{"formula": "monoclinic sodium niobium chloride (NaNbCl6)", "sg": "P21/c, monoclinic", "case": "free-standing 2D crystal, thickness 1 layer", "xc": "HSE06@PBE", "electron affinity (EA) [eV]": 4.68}
{"formula": "BiSbSeTe2", "sg": "R3m", "xc": "optB88-vdW", "lowest optical phonon frequency at Γ (imaginary shown as negative) [1/cm]": 40.57}
{"formula": "monoclinic SiO2", "sg": "C2, monoclinic", "case": "As_O defect (site 3 of 5), sublattice concentration 1/16", "xc": "r2SCAN+D3(BJ)", "total spin moment m_s of the cell [μ_B]": 1, "maximum spin magnetic moment on a single atom [μ_B]": 0.410}
{"formula": "In4AlP5", "sg": "R3m", "xc": "PET-OMat-S (machine-learned potential)", "incompressibility [GPa]": 62}
{"formula": "orthorhombic Ti2N2O", "sg": "Cmc21, orthorhombic", "case": "P_O defect, sublattice concentration 1/6", "xc": "r2SCAN", "lattice parameter along the a axis [Å]": 10.24, "cell length b [Å]": 5.992, "lattice constant c [Å]": 5.433, "doped-site bond distance d_avg, averaged over the 2 nearest neighbours [Å]": 2.391, "relative variation of the volume per atom [%]": 1.497}
{"formula": "wurtzite InN", "sg": "P63mc", "lab value": "volume 15.39 Å³/atom (diffraction)", "xc": "PBEsol", "volume [Å³ per atom]": 15.4}
{"formula": "orthorhombic CdHgMgZnSe4", "sg": "Aem2, orthorhombic", "xc": "PET-MAD-S 1.6 (machine-learned potential)", "E_form [eV/atom]": -0.83}
{"formula": "In3Al2As5", "sg": "R3m", "case": "(11-20) surface, 4.2 Å film", "xc": "r2SCAN+rVV10", "calculated band gap [eV]": 2.02}
{"formula": "tetragonal intermetallic RuIn3 (001) surface", "sg": "P42/mnm, tetragonal", "case": "d_slab = 7.4 Å", "xc": "PBE", "E_vac − E_F [eV]": 4.14}
{"formula": "TaAs2", "sg": "C2/m", "case": "(100) surface, 16.2 Å film", "xc": "PBEsol", "γ_surf [J/m^2]": 1.75}
{"formula": "monoclinic Na4ZrCO6 (100) surface", "sg": "C2, monoclinic", "case": "d_slab = 14.0 Å", "xc": "PBE", "mean nearest-neighbor separation [Å]": 1.826, "slab thickness d between the centres of the outermost atoms [Å]": 12.45, "minimum nearest-neighbour distance [Å]": 1.288}
{"formula": "B2 HfRu", "sg": "Pm-3m", "case": "(110) surface, 6.9 Å film", "xc": "PBE", "γ_surf [J/m^2]": 2.34}
{"formula": "orthorhombic Ca6N2AsP", "sg": "Pmn21, orthorhombic", "xc": "PBE", "E_form [eV/atom]": -1.07}
{"formula": "cubic spinel ZnIn2O4", "xc": "MACE-MPA-0 (machine-learned potential)", "volume [Å³ per atom]": 13.2}
{"formula": "cubic GaN (110) surface", "case": "d_slab = 6.4 Å", "lab value": "bulk GaN (zincblende, F-43m): band gap 3.3 eV (0 K, direct)", "xc": "HSE06@PBE", "calculated minimum direct energy gap [eV]": 2.876}
{"formula": "ZrSnS4", "sg": "P2/m", "case": "sheet, 2 layers", "xc": "PBE+D3(BJ)", "electron affinity (EA) [eV]": 6.33}